r2SCAN gives monoclinic Hf2WTiO8 in Pm, #6 (-2.4% biaxial strain in the (001) plane) a net magnetic moment μ of 0.1 μ_B/atom.
r2SCAN predicts that 8H-ZnS (+2% uniaxial strain along [0001], other dimensions held) has an average nearest-neighbour interatomic distance of 2.345 Å, a minimum distance from Zn to its nearest neighbors of 2.345 Å and a longest Zn bond length in the first coordination shell of 2.363 Å.
PET-OMAD-S (machine-learned potential) predicts that trigonal WMo2 in P-3m1, #164 (+1.2% uniaxial strain along [0001]) has an E_strain of 1.685 meV per atom and a uniaxial stress σ (positive in tension) of 2.808 GPa.
PET-OMat-S (machine-learned potential) gives hexagonal Zr6BSnSi in P-62m, #189 a Hill-averaged shear modulus GH of 64.14 GPa, a VRH-averaged elastic modulus E of 162.6 GPa, a largest normal-mode wavenumber at the simulation cell's Brillouin-zone center of 500.5 1/cm and a ΔE relative to the P-6 configuration of 7.281 meV per atom.
PBE0@PBE predicts that alpha-Si3N4 (+2.4% biaxial strain in the (0001) plane) has a calculated smallest direct gap of 6.370 eV. Experimentally, unstrained Si3N4 (P31c) has an optical gap of 5.6 eV (powder, diffuse reflectance edge).
PBEsol predicts that monoclinic In2GeHfO7 in Cm, #8 has a CBM effective mass of 0.36 m0.
PW91 predicts that a 2D form of MoTe2 (+4.5% uniaxial strain in its plane, at right angles to a shortest lattice vector) has a calculated smallest direct gap of 1.063 eV.
PET-OMAD-S (machine-learned potential) gives monoclinic Al2TaPO8 in P2, #3 a Hill-averaged shear modulus GH of 112.3 GPa, a VRH-averaged elastic modulus E of 290.8 GPa, a Poisson's ratio (Voigt–Reuss–Hill average) of 0.295, a longitudinal wave speed cL in a polycrystal of 8.005 km/s, a transverse acoustic velocity vT in polycrystalline form of 4.318 km/s and an elastic Debye temperature θD of 688.6 K.
LDA predicts that trigonal InGaNAs in P3m1, #156 has a DOS near EF (about ±0.2 eV) of 0.343 states/eV per atom.
LDA predicts that ilmenite-type MgGeO3 in R-3, #148 (-0.75% uniaxial strain along [11-20]) has an E_strain of 0.561 meV per atom and a uniaxial stress σ (positive in tension) of -2.280 GPa.
PBE gives CuNiAuZn in F-43m a DOS near EF (about ±0.2 eV) of 0.441 states/eV per atom and a mean magnitude of the group velocity on the Fermi surface of 7.521 10⁵ m/s.
PBEsol gives Mg3CTe in Pm-3m (+1.6% biaxial strain in the (001) plane, other dimensions held) an E_strain of 4.668 meV per atom and a mean in-plane stress (negative in compression) of 2.554 GPa.